| Compound | Symmetry | Method | Computed band-gap energy [eV] | experiment |
|---|---|---|---|---|
| Al$_{2}$VO$_{8}$P | C2, no. 5 | DFT-HSE06 | 5.39 | - |
| MoO3 | P4/nmm | DD-r2SCANH with spin-orbit coupling | 1.00 | MoO3 (orthorhombic layered, Pnma): band gap = 3.0 eV |
| TlAuF4 | I4/mcm | DFT-r2SCAN | 1.64 | - |
| Ni$_{3}$MnO$_{4}$ (nickel manganese oxide) | I4/mmm, no. 139 | r2SCAN+U | 1.75 | - |